{"compound": "InScGaAl2N5", "space_group": "No. 8", "method": "PBEsol0", "calculated band gap E_g [eV]": 4.0}
{"compound": "ordered Cs0.25Rb0.75I2", "space_group": "No. 8", "method": "HSE06", "calculated band gap E_g [eV]": 1.7}
{"compound": "Rh2CuAl4", "space_group": "No. 123", "method": "PBEsol+SOC", "remark": "doubtful", "density of states N(E) averaged over approximately E_F ± 0.2 eV [states/eV per atom]": 0.393}
{"compound": "NaMgSbO4", "space_group": "No. 82", "system": "under 20 GPa pressure", "method": "HSE06", "calculated band gap E_g [eV]": 3.8}
{"compound": "Ruddlesden–Popper Sr3Ti2O7", "system": "[100]–[001] shear strain: +2.25%", "experiment": "unstrained Sr3Ti2O7 (I4/mmm): electronic permittivity 4.7 (powder, infrared reflectivity fit)", "method": "GGA-PBEsol", "lowest optical-branch frequency at the BZ center (negative for an imaginary mode) [cm⁻¹]": 82.76, "⟨ε_∞⟩": 5.438, "static refractive index n(0) averaged over directions": 2.332}
{"compound": "Cs4Zn4As3P", "space_group": "No. 44", "method": "MACE-MPA-0 (machine-learned potential)", "ΔE_f [eV per atom]": -0.4}
{"compound": "ilmenite NiTiO3", "space_group": "No. 148", "system": "+4.5% uniaxial strain parallel to [1-100]", "experiment": "unstrained NiTiO3 (R-3): saturation moment per atom 0.446 μB (in a saturating field, 1.5 K, pulsed-field magnetisation)", "method": "SCAN+rVV10", "remark": "not the ground state", "magnetization M [Bohr magnetons per atom]": 0.4}
{"compound": "Sn2PtS3Se3", "space_group": "No. 8", "system": "+2% (001) biaxial strain, out-of-plane dimension fixed", "method": "r2SCAN+rVV10", "remark": "without LO-TO splitting", "highest Γ-point phonon frequency [cm⁻¹]": 320}
{"compound": "Sc2AlN3", "space_group": "No. 164", "system": "ε_biax = +2.4% in the (0001) plane", "method": "r²SCAN", "E(ε) − E(0) [meV atom⁻¹]": 19.02, "mean biaxial stress (tension positive) [GPa]": 12.08}
{"compound": "Cs4RbCuO2Te", "space_group": "No. 123", "method": "GGA-PBEsol", "lowest optical-branch frequency at the BZ center (negative for an imaginary mode) [cm⁻¹]": 27.18}
{"compound": "Cu2InBTe3Se", "space_group": "No. 1", "method": "GGA-PBEsol", "directionally averaged hole effective mass (harmonic mean) [m0]": 0.163, "G_VRH [GPa]": 28.04, "VRH Young's modulus [GPa]": 73.53, "maximum zone-centre vibrational frequency of the computational cell [cm⁻¹]": 501.8, "alloy formation enthalpy from the I-4 parent compounds Cu2InBSe4 and Cu2InBTe4 [meV atom⁻¹]": 10.86, "Poisson's ratio (Voigt–Reuss–Hill average)": 0.311}
{"compound": "Ba2CuNiGe6", "space_group": "No. 38", "method": "GGA-PBEsol", "lowest optical-branch frequency at the BZ center (negative for an imaginary mode) [cm⁻¹]": 81.27}
{"compound": "LiZnP", "space_group": "No. 186", "method": "DD-r2SCANH", "calculated smallest direct gap [eV]": 2.104}
{"compound": "Co2NiAl", "space_group": "No. 123", "method": "r2SCAN+rVV10", "magnetization M [Bohr magnetons per atom]": 0.8}
{"compound": "Zn3TeS2", "space_group": "No. 24", "system": "+3% (001) biaxial strain, out-of-plane dimension fixed", "method": "r²SCAN", "mean biaxial stress (tension positive) [GPa]": 4.171}
{"compound": "GaAl3SbAs3", "space_group": "R3m", "method": "WC", "calculated band gap E_g [eV]": 0.5}
{"compound": "LaRuC2", "space_group": "Amm2", "system": "on the lattice of LaCoC2", "method": "r²SCAN", "density of states N(E) averaged over approximately E_F ± 0.2 eV [states/eV per atom]": 0.379, "⟨v_F⟩ [10⁵ m/s]": 4.337, "direction-averaged Drude plasma frequency [eV]": 3.986, "orientation-averaged ρλ product [10⁻¹⁶ Ω m²]": 15.46}
{"compound": "PdAuZn", "space_group": "No. 8", "method": "r²SCAN", "remark": "without LO-TO splitting", "highest Γ-point phonon frequency [cm⁻¹]": 190}
{"compound": "Sc6PdAuIn4", "space_group": "No. 139", "method": "GGA-PBEsol", "C33 [GPa]": 90.78, "C44 [GPa]": 55.89, "Poisson's ratio (Voigt–Reuss–Hill average)": 0.336, "aggregate compressional wave velocity V_P [km/s]": 4.238, "polycrystalline transverse sound velocity [km/s]": 2.107, "θ_D from elastic constants [K]": 257.0}
{"compound": "KBiSTe", "space_group": "No. 160", "method": "PET-OMat-S+D3(BJ) (machine-learned potential)", "lowest optical-branch frequency at the BZ center (negative for an imaginary mode) [cm⁻¹]": 72.60, "average lattice thermal conductivity at room temperature [W/m-K]": 1.669, "lattice thermal conductivity perpendicular to the c axis at room temperature [W/m-K]": 1.873, "κ_L along the c axis at room temperature [W/m-K]": 1.263, "lattice thermal conductivity (κ_xx + κ_yy + κ_zz)/3 at room temperature with one isotope per element [W/m-K]": 1.675}
{"compound": "Cr7Ge", "space_group": "No. 200", "system": "ε_biax = -1% in the (001) plane", "method": "PET-OMat-S (machine-learned potential)", "lowest optical-branch frequency at the BZ center (negative for an imaginary mode) [cm⁻¹]": 150.4}
{"compound": "3R-ZrCl2", "space_group": "No. 160", "experiment": "volume 21.33 Å³/atom (diffraction)", "method": "r2SCAN+D3(BJ)", "volume [Å^3/atom]": 21}
{"compound": "CdRhPdZn", "space_group": "No. 216", "method": "GGA-PBEsol", "volume [Å^3/atom]": 15}
{"compound": "8H-SiC", "space_group": "P63mc", "system": "+3% uniaxial strain along [0001], other dimensions held", "experiment": "unstrained SiC (hexagonal, P63mc): refractive index 2.7 (visible light)", "method": "HSE06+BSE", "index of refraction n at a wavelength of 589 nm accounting for electron-hole attraction": 2.750}
{"compound": "Ba2CN2I2", "space_group": "No. 12", "method": "PBE0", "calculated band gap E_g [eV]": 5.5}
{"compound": "Sr3Sc2O6", "space_group": "No. 139", "system": "ε_biax = +1.2% in the (001) plane", "method": "SevenNet-l3i5 (machine-learned potential)", "volume [Å^3/atom]": 16}
{"compound": "cubic ReO3", "space_group": "No. 221", "system": "+1.5% uniaxial strain parallel to [111]", "experiment": "unstrained ReO3 (Pm-3m): resistivity 10 μΩ cm (300 K)", "method": "r²SCAN", "ρ(300 K) [μΩ-cm]": 6}
{"compound": "CaHN", "space_group": "Ama2", "method": "AFQMC", "cohesion energy [eV per atom]": 3.852}
{"compound": "MgPtIn", "space_group": "No. 107", "method": "r2SCAN+rVV10", "density of states N(E) averaged over approximately E_F ± 0.2 eV [states/eV per atom]": 0.276, "⟨v_F⟩ [10⁵ m/s]": 9.254}
{"compound": "Cu3AsSe4", "space_group": "P-43m", "system": "at 0.5 GPa", "method": "LDA", "density of states N(E) averaged over approximately E_F ± 0.2 eV [states/eV per atom]": 0.399}
{"compound": "10H-ZnS", "space_group": "No. 186", "experiment": "ZnS (F-43m): highest zone-centre phonon 277.5 cm⁻¹ (16 K, Raman scattering)", "method": "r²SCAN", "remark": "without LO-TO splitting", "highest Γ-point phonon frequency [cm⁻¹]": 342}
{"compound": "Cu2CdSnTe4", "space_group": "No. 121", "method": "GAM", "calculated band gap E_g [eV]": 0.0}